First-principles data

SrBe2P2 in I4/mmm; r²SCAN+rVV10; shear modulus: 44 GPa; Young's modulus: 111 GPa
orthorhombic Sr₃PbMn₄O₁₀ in Pmn2₁; r²SCAN+U; cell volume per atom: 13 Å^3/atom
tetragonal CoNi₂Rh₂IrPt₄ in P4mm, (1 0 5) surface, slab: large; learned potential, on a structure that it relaxed and DFT didn't; nitrogen adsorption energy predicted by a machine-learning interatomic potential on a structure optimised by the potential rather than by DFT: -0.09 eV; oxygen adsorption energy predicted by a machine-learning interatomic potential on a structure optimised by the potential rather than by DFT: 0.60 eV; ΔΔE_ads(N − O) with both relaxation and energies from a machine-learning interatomic potential and no DFT relaxation: -0.70 eV
triclinic Ga₅IrSi₃O₁₅ in P1̄, (1 0 2̄) surface; DFT (r2SCAN) (remark: perhaps lowered by a distortion); surface energy: 1.1 J/m^2
trigonal Mg₃Mo₂Se₇ in P312; HSE06+D3; cell volume per atom: 22 Å^3/atom
orthorhombic Hg₂CdSeS₂ in Cmc2₁; HSE06+D3; cell volume per atom: 26 Å^3/atom
hexagonal Pt₂Si₃ in P6̄m2; DFT (r2SCAN); volumetric mass density: 9.09 g/cm^3; decomposition energy ΔEd (compound minus competing phases): 110 meV/atom; crystal binding energy relative to isolated atoms: 5.51 eV atom⁻¹; electronic DOS g(EF): 0.27 per eV per atom
tetragonal Mg₇NiO₈ in P4/mmm, (1 0 0) surface; r²SCAN+U; surface energy: 1.1 J/m^2
rhombohedral CdZrO₃ in R3̄; DFT (r2SCAN); calculated VBM–CBM gap: 3.8 eV
cubic NbO in Pm3̄m; DFT (r2SCAN); ΔHf: -2.2 eV atom⁻¹ [expt.: formation enthalpy = -405.8 kJ/mol (298 K)]
tetragonal Li₂Be₂O₃ in P4₃2₁2; DFT (r2SCAN); volumetric mass density: 2.53 g/cm^3; decomposition energy ΔEd (compound minus competing phases): 9 meV/atom; crystal binding energy relative to isolated atoms: 5.28 eV atom⁻¹
orthorhombic YCrB₄ in Pbam; r²SCAN+rVV10; magnetic moment per atom: 0.0 μB/atom
tetragonal Ni₅Cu₁₂O in P4̄m2; DFT (r2SCAN) (remark: the magnetic order is undecided); magnetic moment per atom: 0.2 μB/atom
MgZn(CN2)2 in I212121; DFT (r2SCAN); magnetic moment per atom: 0.0 μB/atom
orthorhombic SrTi₂O₅ in Pmmn; hybrid DFT (HSE06); cell volume per atom: 14 Å^3/atom [expt.: SrTi2O5 (Cmm2): volume = 24.65 Å³/atom (diffraction)]
Zr4GeTa2O14 in C2/c; DFT (r2SCAN); cell volume per atom: 12 Å^3/atom
trigonal OsC₃O₃F₂ in P3₁, start: r²SCAN; G₀W₀@r²SCAN; lowest direct Eg^QP (G0W0 from r2SCAN): 7.13 eV; lowest direct bandgap relative to the fundamental bandgap (one-shot GW from r2SCAN): 0.00 eV
triclinic Cs₂HgBe₁₁NiHf₁₂Te₁₂ in P1; r²SCAN+rVV10; ΔHf: -0.7 eV atom⁻¹
orthorhombic PbSn₃O₈ in Cmmm, (0 1 0) surface; band alignment in G0W0 (on r²SCAN's bands); G0W0 ionization potential: 9.19 eV; EA (G0W0): 6.95 eV
tetragonal TiSn₂O₄ in P4₂/mbc; DFT (r2SCAN); magnetic moment per atom: 0.0 μB/atom
rhombohedral Ba₂BiTaO₆, (112̄0) surface; DFT (r2SCAN); VBM depth below vacuum: 5.6 eV
monoclinic K₃BiO in Cm, (0 1 0) surface; r²SCAN+rVV10; surface energy: 0.4 J/m^2
hexagonal Hf₂PN₂ in P6₃/mmc; DFT (r2SCAN); cell volume per atom: 14 Å^3/atom
In(TeO4)(OH) in P-1; DFT (r2SCAN); ΔHf: -1.2 eV atom⁻¹
tetragonal Pt₂As in I4/mmm; DFT (r2SCAN); volumetric mass density: 14.91 g/cm^3; decomposition energy ΔEd (compound minus competing phases): 134 meV/atom; crystal binding energy relative to isolated atoms: 4.90 eV atom⁻¹; electronic DOS g(EF): 0.32 per eV per atom
orthorhombic PbIBr in Pca2₁; HSE06+D3; cell volume per atom: 34 Å^3/atom
monoclinic Hg₂Zn₂Se₃S in C2; r²SCAN+rVV10; cell volume per atom: 25 Å^3/atom
Pd8AuZn2 in C2/m, (40-3) surface; DFT (r2SCAN); workfunction: 5.0 eV
In9Se8 in R-3m; r²SCAN+rVV10; ΔHf: -0.5 eV atom⁻¹
monoclinic WO₃ in P2/c; DFT (r2SCAN); shear modulus: 26 GPa; Young's modulus: 70 GPa
Nb2O5 in P41212; hybrid DFT (HSE06); calculated minimum direct band gap: 4.41 eV; calculated energy gap including spin-orbit interaction: 3.61 eV [expt.: Nb2O5 (orthorhombic T-phase, Pbam): band gap = 3.42 eV (powder, UV-vis spectroscopy); Nb2O5 (phase not stated): band gap = 3.4 eV (approximate)]
CaTi2Ta4N10 in Cm; DFT (r2SCAN); ΔHf: -1.4 eV atom⁻¹